Relaxed structures from a DFT study of interstitial B in ZnS (F-43m)

They can include metastable forms and reference structures, such as a clean host or a free molecule. Learned potentials proposed many of the starting structures, and made any amorphous part.

A periodic cell (BS64Zn64, charge +1), relaxed in r2SCAN:
129
Lattice="-10.7802 0 10.7802 0 10.7802 10.7802 -10.7802 10.7802 0" pbc="T T T"
Zn -5.399 5.393 0.006
Zn -8.088 8.086 0.005
Zn -8.088 5.392 2.697
Zn -2.726 5.425 2.732
Zn -10.777 8.082 2.694
Zn -5.399 8.09 2.704
Zn -13.468 10.775 2.699
Zn -8.083 10.774 2.698
Zn -10.774 13.458 2.691
S -4.046 4.03 4.047
S -6.74 6.735 4.047
S -9.431 9.429 4.043
S -12.124 12.129 4.041
Zn -5.393 5.388 5.383
Zn -0.026 5.42 5.429
Zn -13.469 8.087 5.386
Zn -8.082 8.088 5.386
Zn -10.781 10.775 5.384
Zn -5.406 10.798 5.408
Zn -13.475 13.473 5.392
Zn -8.09 13.474 5.41
Zn -2.756 8.135 5.458
S -6.723 4.018 6.724
S -9.427 6.73 6.733
S -4.049 6.718 6.748
S -12.122 9.428 6.74
S -6.752 9.442 6.746
S -14.813 12.109 6.731
S -9.447 12.133 6.736
S -12.128 14.81 6.744
Zn -8.073 5.373 8.035
Zn -5.339 8.123 8.036
Zn -16.175 8.087 8.093
Zn -10.769 8.077 8.061
Zn -0.006 8.09 8.099
Zn -13.472 10.775 8.091
Zn -8.093 10.813 8.076
Zn -2.707 10.798 8.113
Zn -16.156 13.457 8.073
Zn -10.785 13.477 8.1
Zn -5.395 13.484 8.093
Zn -13.467 16.166 8.09
Zn -8.087 16.172 8.1
S -9.405 3.942 9.346
S -6.641 6.706 9.343
S -12.131 6.753 9.434
S -14.811 9.416 9.436
S -9.447 9.442 9.432
S -17.498 12.101 9.418
S -12.117 12.11 9.44
S -6.741 12.13 9.441
S -14.806 14.797 9.421
S -9.435 14.822 9.44
S -12.131 17.515 9.438
S -4.05 9.442 9.452
Zn -10.957 5.14 10.533
Zn -7.812 8.288 10.511
Zn -13.485 8.095 10.822
Zn -2.689 8.089 10.78
Zn -16.165 10.762 10.779
Zn -10.794 10.786 10.826
Zn -5.378 10.812 10.794
Zn -18.846 13.418 10.771
Zn -13.461 13.468 10.78
Zn -8.087 13.483 10.786
Zn -2.714 13.475 10.792
Zn -16.117 16.15 10.774
Zn -10.781 16.172 10.785
Zn -10.78 21.554 10.783
S -8.845 6.189 11.543
S -14.834 6.739 12.139
S -17.518 9.431 12.131
S -6.736 9.443 12.148
S -20.21 12.122 12.13
S -14.815 12.115 12.117
S -9.437 12.133 12.136
S -4.038 12.133 12.148
S -17.422 14.72 12.11
S -12.127 14.819 12.13
S -6.741 14.823 12.133
S -14.815 17.511 12.127
S -9.432 17.515 12.129
S -12.125 20.209 12.13
S -12.137 4.055 12.156
S -12.185 9.48 12.165
B -9.839 7.043 12.557
Zn -13.514 10.814 13.518
Zn -8.13 10.787 13.498
Zn -16.107 13.412 13.517
Zn -10.786 13.481 13.483
Zn -5.403 13.478 13.483
Zn -13.466 16.167 13.478
Zn -16.145 18.859 13.468
Zn -18.62 15.925 13.648
Zn -10.969 8.207 13.678
S -14.854 9.447 14.844
S -17.531 12.13 14.833
S -12.141 12.148 14.841
S -6.741 12.112 14.818
S -20.235 14.833 14.834
S -14.822 14.831 14.834
S -9.433 14.82 14.826
S -17.518 17.532 14.829
S -12.126 17.515 14.823
S -14.823 20.208 14.821
S -12.23 6.746 14.936
S -9.463 9.485 14.894
Zn -8.122 8.092 16.188
Zn -10.819 10.817 16.217
Zn -5.393 10.775 16.17
Zn -13.484 13.487 16.185
Zn -8.085 13.47 16.16
Zn -16.161 16.177 16.192
Zn -10.781 16.168 16.164
S -14.83 12.136 17.533
S -9.418 12.118 17.518
S -17.523 14.829 17.522
S -12.131 14.831 17.524
S -20.218 17.518 17.537
S -14.822 17.528 17.519
S -17.517 20.198 17.511
S -12.144 9.45 17.557
Zn -10.814 13.415 18.815
Zn -13.494 16.176 18.858
Zn -18.862 21.543 18.863
S -12.133 12.132 20.235
S -14.824 14.829 20.223
S -17.52 17.519 20.219
S -20.213 20.212 20.218

A periodic cell (BS64Zn64, charge -1), relaxed in r2SCAN:
129
Lattice="-10.7802 0 10.7802 0 10.7802 10.7802 -10.7802 10.7802 0" pbc="T T T"
Zn -8.19 10.52 2.593
Zn -5.383 2.699 2.695
Zn -8.077 5.402 2.701
Zn -2.721 5.434 2.711
Zn -5.331 8.048 2.723
Zn -10.787 8.096 2.701
Zn -13.434 10.783 2.674
Zn -0.153 2.998 2.849
S -12.091 12.154 4.035
S -4.03 4.04 4.05
S -6.714 6.72 4.062
S -9.446 9.312 4.154
Zn -8.083 2.699 5.393
Zn -5.365 5.39 5.404
Zn -8.052 8.046 5.445
Zn -13.464 8.091 5.391
Zn -16.157 10.795 5.402
Zn -10.739 10.783 5.388
Zn -13.458 13.48 5.397
Zn -0.032 5.518 5.507
S -6.722 4.04 6.74
S -9.442 6.729 6.748
S -4.031 6.75 6.746
S -6.723 9.449 6.741
S -12.123 9.451 6.739
S -14.81 12.143 6.746
S -9.419 12.142 6.738
S -12.129 14.837 6.757
Zn -8.059 5.432 8.047
Zn -13.474 5.398 8.085
Zn -16.169 8.091 8.095
Zn -10.781 8.095 8.083
Zn -5.373 8.126 8.079
Zn -18.884 10.784 8.125
Zn -13.469 10.784 8.09
Zn -8.082 10.785 8.083
Zn -16.161 13.481 8.098
Zn -10.768 13.483 8.087
Zn -13.462 16.191 8.096
S -9.459 4.112 9.337
S -12.128 6.751 9.43
S -6.717 6.77 9.412
S -9.428 9.436 9.436
S -4.028 9.448 9.432
S -14.82 9.45 9.435
S -12.12 12.137 9.438
S -6.733 12.131 9.435
S -14.8 14.836 9.428
S -9.427 14.829 9.442
S -12.118 17.526 9.443
S -17.521 12.154 9.465
Zn -7.933 2.994 10.622
Zn -5.271 5.515 10.743
Zn -10.771 5.39 10.779
Zn -18.859 8.101 10.773
Zn -13.476 8.095 10.777
Zn -8.078 8.086 10.781
Zn -2.657 8.126 10.782
Zn -16.171 10.783 10.819
Zn -10.778 10.784 10.781
Zn -5.381 10.785 10.78
Zn -21.499 10.889 10.845
Zn -13.472 13.483 10.791
Zn -8.079 13.479 10.781
Zn -10.766 16.191 10.793
S -12.214 4.112 12.094
S -14.809 6.729 12.116
S -9.425 6.736 12.131
S -17.407 9.317 12.114
S -12.123 9.436 12.131
S -6.73 9.438 12.131
S -14.821 12.142 12.139
S -9.429 12.131 12.131
S -4.035 12.131 12.131
S -12.118 14.829 12.131
S -6.733 14.826 12.133
S -17.343 15.001 12.106
S -9.42 17.527 12.138
S -14.766 17.584 12.148
S -12.123 20.204 12.128
B -20.178 11.568 12.167
S -19.772 13.262 12.564
Zn -10.775 8.086 13.479
Zn -13.477 10.785 13.478
Zn -8.082 10.782 13.478
Zn -16.233 13.465 13.477
Zn -10.779 13.479 13.48
Zn -18.846 16.17 13.488
Zn -13.48 16.167 13.481
Zn -16.148 18.893 13.495
S -12.144 6.771 14.84
S -14.818 9.448 14.836
S -9.428 9.438 14.829
S -17.571 12.068 14.768
S -12.125 12.131 14.826
S -6.732 12.131 14.826
S -14.839 14.818 14.813
S -9.427 14.827 14.826
S -12.134 17.504 14.828
S -17.501 17.552 14.839
S -14.798 20.245 14.835
S -20.229 15.003 14.995
Zn -16.21 10.825 16.129
Zn -18.861 13.467 16.107
Zn -13.479 8.125 16.184
Zn -10.78 10.785 16.178
Zn -13.494 13.485 16.161
Zn -16.168 16.175 16.171
Zn -10.784 16.171 16.171
Zn -18.845 18.893 16.192
S -12.127 9.448 17.531
S -14.842 12.133 17.498
S -9.427 12.132 17.523
S -17.526 14.818 17.503
S -12.139 14.825 17.508
S -14.821 17.529 17.519
S -17.506 20.246 17.541
S -20.191 17.586 17.577
Zn -16.178 13.485 18.847
Zn -10.779 8.127 18.904
Zn -13.489 10.813 18.851
Zn -10.809 13.465 18.856
Zn -18.858 16.168 18.861
S -12.147 12.125 20.192
S -14.832 14.827 20.2
S -17.512 17.506 20.207
S -20.211 20.207 20.217
Zn -13.483 13.466 21.529
Zn -16.17 16.172 21.556

A periodic cell (BS64Zn64, atomic moments summing to 0.6 μB), relaxed in r2SCAN:
129
Lattice="-10.7802 0 10.7802 0 10.7802 10.7802 -10.7802 10.7802 0" pbc="T T T"
Zn -5.391 2.696 2.697
Zn -8.086 5.393 2.694
Zn -2.737 5.436 2.707
Zn -5.367 8.067 2.705
Zn -8.111 10.577 2.672
Zn -0.199 2.998 2.916
S -4.042 4.042 4.049
S -6.733 6.732 4.047
S -12.119 12.134 4.042
S -9.466 9.361 4.105
Zn -8.083 2.696 5.389
Zn -5.386 5.394 5.393
Zn -13.475 8.084 5.394
Zn -8.074 8.066 5.414
Zn -16.165 10.788 5.395
Zn -10.766 10.784 5.405
Zn -13.479 13.479 5.403
Zn -0.034 5.491 5.479
S -6.73 4.042 6.737
S -9.445 6.742 6.733
S -4.043 6.747 6.737
S -12.131 9.439 6.737
S -6.741 9.443 6.73
S -14.818 12.135 6.742
S -9.43 12.135 6.741
S -12.133 14.828 6.746
Zn -8.072 5.436 8.043
Zn -2.697 5.397 8.082
Zn -16.166 8.084 8.085
Zn -10.784 8.091 8.082
Zn -5.389 8.114 8.071
Zn -0.016 8.086 8.074
Zn -13.476 10.781 8.084
Zn -8.085 10.784 8.085
Zn -16.157 13.479 8.081
Zn -10.781 13.479 8.088
Zn -8.081 16.161 8.079
S -9.448 4.11 9.363
S -12.132 6.742 9.428
S -6.728 6.76 9.415
S -14.823 9.439 9.429
S -9.433 9.431 9.431
S -4.043 9.44 9.427
S -17.517 12.134 9.441
S -12.129 12.123 9.431
S -6.737 12.13 9.432
S -14.813 14.828 9.426
S -9.433 14.821 9.433
S -12.134 17.517 9.426
Zn -7.861 2.998 10.58
Zn -5.3 5.49 10.746
Zn -10.777 5.41 10.782
Zn -13.477 8.091 10.776
Zn -8.084 8.089 10.78
Zn -2.706 8.085 10.763
Zn -16.155 10.784 10.794
Zn -10.78 10.78 10.78
Zn -5.393 10.781 10.778
Zn -2.684 13.443 10.767
Zn -13.472 13.479 10.779
Zn -8.085 13.477 10.781
Zn -10.781 16.176 10.78
Zn -5.381 16.158 10.776
Zn -10.752 21.42 10.811
S -12.197 4.11 12.111
S -14.828 6.743 12.115
S -9.426 6.734 12.133
S -17.457 9.363 12.095
S -12.129 9.431 12.127
S -6.736 9.431 12.13
B -20.242 11.497 12.104
S -14.819 12.135 12.13
S -9.433 12.126 12.127
S -4.047 12.128 12.128
S -12.127 14.821 12.127
S -6.734 14.82 12.13
S -17.376 14.969 12.129
S -9.432 17.517 12.128
S -14.792 17.553 12.148
S -12.184 20.148 12.148
S -19.864 13.13 12.474
Zn -10.78 8.089 13.476
Zn -13.475 10.784 13.475
Zn -8.085 10.782 13.475
Zn -2.696 10.78 13.458
Zn -16.192 13.463 13.484
Zn -10.779 13.477 13.475
Zn -18.842 16.206 13.498
Zn -13.481 16.161 13.48
Zn -10.804 18.841 13.487
Zn -16.156 18.886 13.486
S -12.145 6.761 14.831
S -14.83 9.444 14.82
S -9.43 9.431 14.824
S -17.553 12.082 14.788
S -12.128 12.131 14.823
S -6.734 12.124 14.825
S -14.827 14.812 14.826
S -9.43 14.82 14.826
S -17.495 17.545 14.845
S -12.142 17.491 14.843
S -14.811 20.231 14.836
S -20.212 14.968 14.964
Zn -18.857 13.463 16.149
Zn -13.489 8.114 16.171
Zn -16.185 10.806 16.155
Zn -10.783 10.781 16.167
Zn -13.479 13.477 16.174
Zn -16.164 16.166 16.176
Zn -10.784 16.157 16.179
Zn -18.854 18.887 16.184
S -12.133 9.441 17.517
S -14.824 12.127 17.517
S -9.432 12.128 17.513
S -17.515 14.812 17.513
S -12.126 14.807 17.529
S -14.818 17.513 17.522
S -20.192 17.553 17.548
S -17.504 20.231 17.53
Zn -13.468 10.799 18.873
Zn -8.102 10.78 18.864
Zn -10.792 13.443 18.876
Zn -16.167 13.478 18.862
Zn -13.475 16.165 18.865
S -12.095 12.085 20.246
S -14.811 14.807 20.215
S -17.497 17.492 20.199
S -20.193 20.149 20.158
Zn -18.854 18.841 21.536

A periodic cell (BS64Zn64, charge +2, atomic moments summing to 0.5 μB), relaxed in r2SCAN:
129
Lattice="-10.7802 0 10.7802 0 10.7802 10.7802 -10.7802 10.7802 0" pbc="T T T"
Zn -2.692 2.695 0.006
Zn -0.062 0.066 0.061
Zn -5.223 5.229 0.121
Zn -8.168 8.17 0.056
Zn -2.689 0.013 2.687
Zn -5.392 2.705 2.69
Zn -0.009 2.695 2.69
Zn -8.089 5.41 2.708
Zn -2.699 5.394 2.694
Zn -10.779 8.091 2.693
Zn -5.409 8.093 2.707
Zn -8.09 10.78 2.693
S -4.042 4.042 4.039
S -6.735 6.736 4.043
S -9.431 9.43 4.036
S -12.136 12.138 4.048
Zn -5.187 0.171 5.184
Zn -0.14 5.219 5.206
Zn -8.089 2.714 5.407
Zn -2.694 2.704 5.388
Zn -10.763 5.384 5.383
Zn -5.39 5.394 5.388
Zn -13.405 8.08 5.368
Zn -8.087 8.088 5.39
Zn -2.711 8.094 5.407
Zn -10.775 10.777 5.373
Zn -5.385 10.767 5.385
Zn -8.076 13.413 5.37
S -6.734 4.047 6.733
S -9.425 6.73 6.731
S -4.045 6.736 6.735
S -12.111 9.43 6.731
S -6.732 9.425 6.732
S -9.429 12.113 6.73
S -14.817 12.122 6.759
S -12.114 14.827 6.757
Zn -10.777 2.693 8.088
Zn -5.408 2.715 8.087
Zn -13.409 5.375 8.074
Zn -8.087 5.392 8.086
Zn -2.71 5.41 8.088
Zn -15.883 8.09 8.064
Zn -10.761 8.079 8.077
Zn -5.39 8.088 8.086
Zn -13.429 10.778 8.082
Zn -8.078 10.765 8.077
Zn -2.693 10.779 8.089
Zn -10.779 13.431 8.08
Zn -5.372 13.412 8.075
Zn -8.081 15.877 8.082
Zn -8.166 0.057 8.166
Zn -0.056 8.168 8.166
S -9.43 4.035 9.429
S -12.112 6.731 9.429
S -6.731 6.73 9.425
S -9.426 9.427 9.425
S -4.035 9.43 9.43
S -17.512 12.128 9.432
S -12.126 12.125 9.44
S -6.73 12.112 9.429
S -14.813 14.813 9.418
S -12.128 17.514 9.435
S -14.781 9.466 9.465
S -9.469 14.775 9.469
Zn -8.089 2.694 10.776
Zn -10.774 5.374 10.772
Zn -5.383 5.384 10.762
Zn -13.431 8.083 10.775
Zn -8.078 8.079 10.758
Zn -2.693 8.091 10.778
Zn -16.18 10.803 10.797
Zn -10.771 10.772 10.771
Zn -5.373 10.776 10.773
Zn -8.081 13.431 10.779
Zn -13.477 13.479 10.783
Zn -10.8 16.183 10.799
S -12.137 4.05 12.135
S -9.43 6.732 12.109
S -14.825 6.761 12.114
S -17.514 9.437 12.126
S -12.127 9.439 12.124
S -6.732 9.429 12.109
S -20.213 12.146 12.146
S -14.817 12.126 12.127
S -9.44 12.126 12.126
S -4.05 12.138 12.134
S -17.502 14.802 12.105
S -12.126 14.817 12.127
S -6.758 14.829 12.111
S -14.804 17.5 12.106
S -9.435 17.515 12.128
S -12.144 20.215 12.144
Zn -8.076 5.375 13.404
Zn -10.777 8.085 13.427
Zn -5.372 8.079 13.404
Zn -8.082 10.778 13.428
Zn -13.477 10.784 13.476
Zn -16.161 13.476 13.474
Zn -10.784 13.478 13.477
Zn -13.475 16.162 13.474
S -12.12 6.764 14.819
S -14.815 9.421 14.813
S -9.467 9.466 14.779
S -17.502 12.107 14.803
S -12.127 12.126 14.817
S -6.762 12.122 14.816
S -20.169 14.811 14.807
S -14.825 14.824 14.825
S -9.418 14.813 14.812
S -17.477 17.479 14.751
S -12.106 17.5 14.804
S -14.807 20.172 14.805
Zn -8.075 8.082 15.879
Zn -10.798 10.801 16.179
Zn -13.474 13.476 16.161
Zn -16.169 16.172 16.168
S -12.127 9.435 17.513
S -14.803 12.107 17.502
S -9.432 12.127 17.512
S -17.48 14.754 17.479
S -12.106 14.803 17.502
S -14.752 17.481 17.475
S -20.009 17.688 17.698
S -17.699 19.997 17.696
B -18.32 18.313 18.32
S -17.698 17.69 20.011
S -12.146 12.146 20.212
S -14.809 14.81 20.168
S -20.285 20.285 20.284

A periodic cell (BS27Zn27, charge +3), relaxed in r2SCAN:
55
Lattice="-8.0852 0 8.0852 0 8.0852 8.0852 -8.0852 8.0852 0" pbc="T T T"
Zn -2.561 2.574 0.13
Zn -0.178 0.194 0.169
Zn -5.389 5.383 0.225
Zn -2.493 0.221 2.486
Zn -0.162 2.551 2.527
Zn -5.405 2.729 2.736
Zn -8.052 5.383 2.732
Zn -2.734 5.403 2.736
Zn -5.384 8.047 2.733
S -4.046 4.039 4.049
S -6.73 6.722 4.054
S -9.42 9.44 4.091
Zn -5.403 0.209 5.407
Zn -8.049 2.733 5.374
Zn -2.736 2.73 5.408
Zn -10.566 5.386 5.397
Zn -5.39 5.383 5.394
Zn -0.219 5.384 5.397
Zn -8.051 8.045 5.401
Zn -2.732 8.046 5.379
Zn -5.392 10.553 5.398
S -6.735 4.039 6.737
S -4.048 6.724 6.733
S -9.412 6.759 6.77
S -12.1 9.446 6.771
S -6.766 9.398 6.769
S -9.458 12.092 6.771
Zn -8.044 5.406 8.05
Zn -5.374 2.735 8.051
Zn -2.733 5.378 8.053
Zn -5.403 8.042 8.052
Zn -10.767 8.098 8.103
Zn -8.098 10.765 8.1
S -9.438 4.095 9.426
S -6.763 6.756 9.421
S -14.775 9.434 9.439
S -9.435 9.431 9.438
S -4.092 9.442 9.416
S -12.102 12.098 9.419
S -9.429 14.78 9.428
S -12.101 6.759 9.459
S -6.767 12.093 9.461
Zn -5.385 5.392 10.579
Zn -8.102 8.098 10.768
Zn -10.772 10.768 10.774
S -9.452 6.756 12.104
S -12.105 9.401 12.105
S -6.765 9.443 12.103
S -9.413 12.099 12.104
S -14.613 12.318 12.353
S -12.335 14.601 12.351
B -13.482 13.485 13.485
S -12.335 12.313 14.628
S -14.63 14.608 14.641
S -9.446 9.439 14.772

A periodic cell (BS27Zn27, charge +3), relaxed in r2SCAN with forces of up to 0.10 eV/Å left:
55
Lattice="-8.0852 0 8.0852 0 8.0852 8.0852 -8.0852 8.0852 0" pbc="T T T"
B -0.38 0.522 0.297
Zn -2.799 0.201 2.84
Zn -5.321 2.722 2.806
Zn -7.853 5.18 3.038
S -4.044 4.158 4.067
S -6.765 6.84 4.059
S -9.434 9.537 4.092
Zn -5.31 0.095 5.342
Zn -2.753 2.772 5.388
Zn -10.734 5.442 5.388
Zn -5.399 5.507 5.397
Zn -8.131 8.156 5.438
Zn -8.005 2.732 5.462
S -6.746 4.156 6.731
S -9.446 6.786 6.743
S -4.097 6.882 6.726
S -6.74 9.49 6.723
S -12.125 9.499 6.756
S -9.376 12.269 6.785
Zn -13.219 5.409 7.942
Zn -5.427 2.786 7.997
Zn -2.906 5.43 7.958
Zn -8.09 5.491 8.098
Zn -10.774 8.138 8.08
Zn -5.447 8.184 8.126
Zn -8.115 10.711 8.08
Zn -7.99 13.78 8.15
Zn -10.786 2.789 8.17
S -15.072 9.369 9.219
S -9.343 15.278 9.241
S -9.445 4.14 9.434
S -12.133 6.782 9.406
S -6.737 6.8 9.446
S -9.436 9.451 9.438
S -12.129 12.153 9.411
S -6.739 12.206 9.388
S -4.066 9.516 9.451
Zn -5.384 5.451 10.737
Zn -13.525 8.077 10.714
Zn -10.789 10.793 10.745
Zn -8.168 2.779 10.761
Zn -10.777 5.493 10.785
Zn -8.074 8.143 10.778
S -14.765 12.075 12.014
S -9.408 6.796 12.135
S -12.146 9.427 12.058
S -6.733 9.48 12.148
S -12.091 14.833 12.106
S -9.439 12.074 12.17
Zn -7.983 5.399 13.265
Zn -10.795 8.096 13.438
Zn -13.469 10.775 13.426
S -12.03 12.048 14.738
S -14.702 14.728 14.704
S -9.278 9.376 15.009

A periodic cell (BS27Zn27, charge +1), relaxed in r2SCAN with forces of up to 0.19 eV/Å left:
55
Lattice="-8.0852 0 8.0852 0 8.0852 8.0852 -8.0852 8.0852 0" pbc="T T T"
Zn -8.033 5.423 2.677
Zn -2.771 5.449 2.692
Zn -0.993 2.467 2.825
S -4.09 4.073 4.036
S -6.731 6.809 4.025
S -9.908 9.162 4.299
Zn -8.021 2.725 5.372
Zn -5.398 5.463 5.385
Zn -8.155 8.067 5.38
Zn -2.86 2.765 5.489
S -6.747 9.423 6.639
S -9.355 12.105 6.631
S -6.701 4.075 6.74
S -3.97 6.761 6.697
S -9.437 6.671 6.758
S -12.18 9.395 6.782
Zn -5.2 2.873 8.011
Zn -2.502 5.491 7.978
Zn -5.415 8.07 7.994
Zn -8.042 10.781 8.036
Zn -2.79 10.751 7.988
Zn -8.103 5.337 8.107
Zn -10.757 8.077 8.068
Zn -16.068 8.195 8.126
S -11.89 12.204 9.337
S -9.657 4.076 9.354
S -6.716 6.704 9.375
S -12.157 6.758 9.395
S -9.372 9.412 9.376
S -4.099 9.402 9.377
S -6.731 12.13 9.402
S -9.343 14.918 9.434
S -14.487 9.629 9.502
Zn -5.226 5.422 10.578
Zn -2.862 7.962 10.703
Zn -8.033 8.083 10.73
Zn -10.651 10.802 10.732
B -15.233 10.687 10.815
Zn -5.398 10.786 10.756
Zn -13.32 8.069 10.87
S -14.544 12.003 11.883
S -9.359 6.69 12.063
S -11.934 9.413 12.123
S -6.725 9.425 12.102
S -9.363 12.153 12.115
S -12.193 14.733 12.128
Zn -5.395 8.089 13.445
Zn -16.105 13.434 13.372
Zn -10.763 13.456 13.449
Zn -10.62 8.059 13.484
Zn -13.342 10.661 13.453
S -9.349 9.469 14.845
S -12.175 12.129 14.763
S -14.833 14.825 14.794
Zn -13.492 13.484 16.142

A periodic cell (BS27Zn27, charge +1), relaxed in r2SCAN:
55
Lattice="-8.0852 0 8.0852 0 8.0852 8.0852 -8.0852 8.0852 0" pbc="T T T"
Zn -2.731 2.843 0.149
Zn -5.35 2.645 2.734
Zn -0.15 2.848 2.733
S -4.043 4.067 4.041
S -6.761 6.784 3.976
S -9.447 9.414 3.991
Zn -2.736 2.646 5.347
Zn -0.055 5.243 5.3
Zn -5.325 5.535 5.321
Zn -7.934 2.844 5.353
Zn -10.778 5.388 5.393
Zn -8.098 8.107 5.372
Zn -5.391 10.748 5.391
S -6.69 4.229 6.689
S -9.456 6.769 6.715
S -12.179 9.415 6.722
S -6.735 9.409 6.734
S -9.462 12.04 6.711
S -3.979 6.782 6.76
Zn -5.35 2.851 7.934
Zn -2.79 5.241 8.031
B -8.081 0.913 8.096
Zn -8.085 5.498 8.084
Zn -10.798 8.109 8.072
Zn -5.375 8.106 8.095
Zn -8.086 10.749 8.084
Zn -5.298 13.328 8.136
Zn -8.084 15.153 8.101
S -14.969 9.744 9.28
S -12.194 6.785 9.408
S -9.437 9.41 9.436
S -3.992 9.412 9.447
S -9.48 4.227 9.478
S -6.715 6.767 9.456
S -6.71 12.04 9.459
S -12.169 12.062 9.457
S -9.595 14.432 9.591
Zn -13.564 8.161 10.691
Zn -5.394 5.388 10.778
Zn -10.848 5.534 10.843
Zn -8.075 8.107 10.794
Zn -10.779 10.748 10.78
Zn -10.762 16.098 10.76
Zn -8.033 13.327 10.872
S -12.127 9.4 12.129
S -14.802 12.063 12.088
S -12.129 14.798 12.131
S -9.41 6.781 12.19
S -6.723 9.413 12.176
S -9.453 12.061 12.173
Zn -13.5 16.1 13.497
Zn -10.697 8.152 13.557
S -14.674 14.441 14.673
S -12.083 12.061 14.803
S -9.273 9.731 14.981

A periodic cell (BS27Zn27, charge +2, atomic moments summing to 0.7 μB), relaxed in r2SCAN:
55
Lattice="-8.0852 0 8.0852 0 8.0852 8.0852 -8.0852 8.0852 0" pbc="T T T"
Zn -8.076 8.068 0.01
Zn -8.079 5.341 2.739
Zn -2.723 5.368 2.714
Zn -5.434 8.046 2.703
Zn -8.05 10.738 2.696
Zn -5.417 2.71 2.755
Zn -10.637 8.038 2.812
S -4.037 4.013 4.079
S -6.746 6.698 4.088
S -9.361 9.438 4.126
Zn -5.409 5.348 5.396
Zn -8.209 7.922 5.379
Zn -10.798 10.752 5.423
Zn -8.053 13.473 5.426
S -3.805 6.567 6.63
S -9.579 6.685 6.735
S -12.169 9.42 6.739
S -9.359 12.041 6.726
S -6.756 4.034 6.751
S -6.89 9.187 6.974
Zn -8.256 5.284 7.96
Zn -5.42 2.675 8.092
Zn -10.671 2.752 8.078
Zn -10.897 8.059 8.104
Zn -4.361 8.06 8.134
Zn -10.636 13.362 8.125
Zn -5.427 13.463 8.12
B -6.422 7.98 8.181
Zn -8.209 10.789 8.246
S -6.988 6.789 9.369
S -14.82 9.4 9.442
S -12.157 12.142 9.405
S -9.396 4.04 9.492
S -12.165 6.688 9.475
S -9.579 9.421 9.47
S -6.743 12.075 9.458
S -9.392 14.784 9.465
S -3.799 9.555 9.622
Zn -10.867 10.806 10.814
Zn -13.439 13.477 10.768
Zn -8.268 8.213 10.892
S -9.405 6.672 12.123
S -6.752 9.408 12.128
S -14.813 12.133 12.112
S -9.474 12.101 12.146
S -12.161 14.837 12.099
S -12.15 9.367 12.153
Zn -13.306 10.918 13.33
Zn -10.674 8.09 13.42
Zn -10.873 13.434 13.443
Zn -8.087 10.781 13.471
Zn -13.503 16.158 13.494
S -9.413 9.418 14.831
S -14.818 14.799 14.845
S -12.15 12.085 14.88

A periodic cell (BS27Zn27, charge +2, atomic moments summing to 0.5 μB), relaxed in r2SCAN:
55
Lattice="-8.0852 0 8.0852 0 8.0852 8.0852 -8.0852 8.0852 0" pbc="T T T"
Zn -10.77 8.084 2.69
Zn -2.846 5.535 2.841
Zn -5.294 7.989 2.804
Zn -8.108 10.781 2.98
S -4.025 4.013 4.03
S -6.753 6.749 4.019
S -9.467 9.382 4.104
Zn -8 2.775 5.341
Zn -5.347 5.437 5.344
Zn -2.824 7.981 5.275
Zn -5.366 0.01 5.374
Zn -10.768 5.413 5.375
Zn -8.085 8.069 5.429
Zn -10.789 10.773 5.43
Zn -5.42 10.77 5.419
Zn -8.094 13.448 5.416
S -6.667 4.112 6.668
S -9.435 6.719 6.75
S -12.133 9.421 6.747
S -6.738 9.414 6.744
S -9.43 12.11 6.741
S -4.018 6.746 6.754
Zn -5.34 2.781 8.001
Zn -8.01 5.433 8.018
Zn -10.739 8.126 8.063
Zn -5.425 8.068 8.088
Zn -8.077 10.779 8.083
Zn -2.974 10.767 8.101
Zn -10.783 13.438 8.082
Zn -5.415 13.444 8.097
Zn -8.082 15.885 8.092
B -8.637 2.141 8.639
S -15.02 9.604 9.245
S -9.26 3.825 9.266
S -12.128 6.748 9.394
S -6.74 6.719 9.443
S -9.423 9.434 9.43
S -12.133 12.124 9.434
S -6.736 12.109 9.439
S -4.097 9.379 9.473
S -9.461 14.754 9.466
Zn -8.058 8.124 10.744
Zn -10.736 10.823 10.738
Zn -5.364 5.415 10.773
Zn -5.425 10.769 10.792
Zn -8.083 13.437 10.787
S -9.395 6.745 12.129
S -6.739 9.417 12.14
S -12.12 9.479 12.112
S -9.431 12.121 12.14
S -12.117 14.82 12.128
S -14.786 12.152 12.155
S -12.151 12.148 14.791
S -14.783 14.781 14.79
S -9.237 9.595 15.027

A periodic cell (BS27Zn27, charge +3), relaxed in HSE06:
55
Lattice="-8.0852 0 8.0852 0 8.0852 8.0852 -8.0852 8.0852 0" pbc="T T T"
Zn -2.882 5.58 2.885
Zn -5.203 7.901 2.874
Zn -8.068 10.776 3.023
S -4.017 3.999 4.021
S -6.756 6.737 4.019
S -9.458 9.374 4.097
Zn -2.876 7.897 5.203
Zn -7.958 2.815 5.275
Zn -5.32 5.442 5.33
Zn -5.354 0.004 5.358
Zn -10.76 5.409 5.364
Zn -8.08 8.069 5.431
Zn -10.772 10.765 5.425
Zn -5.428 10.755 5.435
Zn -8.087 13.427 5.427
S -6.647 4.11 6.656
S -9.439 6.717 6.743
S -12.126 9.405 6.738
S -9.425 12.098 6.745
S -4.012 6.741 6.77
S -6.745 9.408 6.752
Zn -5.262 2.815 7.96
Zn -7.957 5.489 7.962
Zn -10.734 8.117 8.066
Zn -5.426 8.073 8.092
Zn -8.076 10.771 8.088
Zn -3.02 10.778 8.076
Zn -10.765 13.426 8.087
Zn -5.425 13.426 8.089
Zn -8.07 15.834 8.073
B -8.435 2.328 8.444
S -9.235 3.762 9.244
S -15.066 9.62 9.224
S -12.123 6.731 9.381
S -6.736 6.715 9.445
S -9.416 9.417 9.424
S -12.119 12.118 9.449
S -6.733 12.102 9.438
S -4.086 9.376 9.471
S -9.462 14.76 9.473
Zn -8.058 8.118 10.739
Zn -10.725 10.79 10.731
Zn -5.358 5.409 10.768
Zn -5.424 10.762 10.782
Zn -8.079 13.425 10.776
Zn -10.78 16.155 10.789
S -9.376 6.734 12.126
S -6.736 9.406 12.139
S -12.113 9.477 12.117
S -9.442 12.116 12.129
S -12.111 14.81 12.121
S -14.761 12.159 12.169
S -12.16 12.161 14.768
S -14.766 14.773 14.77
S -9.219 9.616 15.08
